Task: estimate the r2SCAN meta-GGA result for Sn substituting for Ge (3-fold site) in GeC (P-6m2) (1 in 16).
Answer: a-axis length 3.239 Å, c 10.90 Å, average distance from the impurity site to the 3 nearest atoms 2.112 Å and relative change in mean atomic volume 2.093 %

Q: What does r2SCAN meta-GGA give for Nb$_5$Ag (P2/m, monoclinic)?
A: The a-axis length is 4.673 Å, the b lattice parameter is 3.377 Å, the c is 7.156 Å, the density is 8.902 g/cm3, the average nearest-neighbour interatomic distance is 2.798 Å and the average nearest-neighbor distance around Ag (CN = 14) is 3.049 Å.

Q: What does r2SCAN meta-GGA give for YHg$_3$ (P6$_3$/mmc, hexagonal)?
A: The a-axis length is 6.624 Å, the c is 4.922 Å, the density is 12.26 g/cm3, the average nearest-neighbour interatomic distance is 3.111 Å and the smallest interatomic separation is 3.104 Å.
In experiments on it, a = 6.541, c = 4.87 Å (diffraction).

Task: estimate the r2SCAN meta-GGA result for silica (I$\bar{4}$2d, tetragonal).
Answer: a-axis length 4.949 Å and c 7.313 Å
Measurements on it find a = 5.07, c = 7.17 Å (β-cristobalite).

Q: What does r2SCAN meta-GGA give for Zr$_2$Cu$_3$Al (Fmmm, orthorhombic) (remark: doubtful)?
A: The a-axis length is 5.712 Å, the b lattice parameter is 8.755 Å and the c is 15.14 Å.

Q: What does DFT (PBEsol) give for Ti substituting for Hf in Hf2MnCo3 (P63/mmc) (1 in 12) (remark: not the ground state)?
A: The a-axis length is 4.820 Å, the c is 7.739 Å, the average distance from the impurity site to the 16 nearest atoms is 2.816 Å and the relative change in mean atomic volume is -0.791 %.

Q: What does HSE06 hybrid DFT give for a Hg-for-Zn substitution in Mg$_2$ZnSSe$_2$ (Cmc2$_1$, orthorhombic) (site fraction 1/8)?
A: The a-axis length is 12.39 Å, the b lattice parameter is 7.105 Å, the c is 6.623 Å, the average distance from the impurity site to the 4 nearest atoms is 2.598 Å and the relative change in mean atomic volume is 1.050 %.

Q: What does r2SCAN meta-GGA give for SrHg$_3$ (P6$_3$/mmc, hexagonal)?
A: The a-axis length is 7.014 Å and the c is 5.147 Å.
Experiment gives it a = 6.878, c = 5.097 Å (Ni3Sn type).

Task: estimate the r2SCAN meta-GGA result for Ta$_2$NiAl$_3$ (R$\bar{3}$m, rhombohedral).
Answer: a-axis length 5.077 Å and c 11.78 Å

Q: What does DFT (PBEsol) give for Rh3Ni4 (I4/mmm)?
A: The a-axis length is 2.607 Å, the c is 24.46 Å, the density is 10.86 g/cm3, the average nearest-neighbour interatomic distance is 2.500 Å and the average nearest-neighbor distance around Ni (CN = 12) is 2.540 Å.

Q: What does r2SCAN meta-GGA give for Hf2Pt3 (Fmmm)?
A: The a-axis length is 4.881 Å, the b lattice parameter is 4.891 Å, the c is 14.69 Å, the density is 17.85 g/cm3, the average nearest-neighbour interatomic distance is 2.755 Å and the average nearest-neighbor distance around Hf (CN = 14) is 3.044 Å.

Q: What does r2SCAN meta-GGA give for a Mn-for-Ti substitution (site 2 of 2) in Ti$_2$AgAl$_3$ (P3m1, trigonal) (site fraction 1/8)?
A: The a-axis length is 2.911 Å, the c is 13.51 Å, the average distance from the impurity site to the 12 nearest atoms is 2.849 Å and the relative change in mean atomic volume is -0.940 %.